[r²SCAN+U] rhombohedral MoMn₂CaBa₄O₁₂ (space group R3m): ΔEf = -2.72 eV/atom
[r²SCAN] Ti3CO2 (space group Fddd): bulk modulus B = 230 GPa
[r²SCAN] trigonal Ti₆O (space group P-31c): calculated bandgap energy = 0.00 eV
[r²SCAN] γ-magnesium hydride: high-frequency dielectric constant ε∞ (r2SCAN) = 3.71
[r²SCAN] monoclinic CuRhZr₂ (space group P2₁/m): bulk modulus B = 143 GPa
[r²SCANh] orthorhombic K₃NbO₉As₂ (space group Pnma): net magnetic moment μ = 0.00 μB/atom
[r²SCAN] ThCoC2 (space group Amm2): shear modulus = 98 GPa, E-modulus = 251 GPa
[r²SCAN] orthorhombic ZrTb₂Se₅ (space group Pnma) (remark: 4f moments left out): net magnetic moment μ = 0.00 μB/atom
[r²SCAN] Gd3InO6 (space group R-3): shear modulus = 55 GPa, E-modulus = 147 GPa
[r²SCAN] cubic Zn₃CdTe₄ (space group P-43m): calculated min. direct gap = 1.53 eV
[Ziman's formula (on r²SCAN's electron-phonon coupling, with PBEsol's spin-orbit correction)] HfZrGe4 (space group Amm2): (1/ρ)(dρ/dT) of the phonon-limited resistivity at 300 K in r2SCAN with any SOC correction = 0.366 % per K
[r²SCANh] trigonal barium zinc niobate (Ba₃ZnNb₂O₉) (space group P-3m1) (remark: without LO-TO splitting): maximum zone-center phonon frequency (no LO-TO splitting) = 801 cm⁻¹; vs lab value: highest zone-centre phonon 783.7 cm⁻¹ (powder, 295 K, Raman)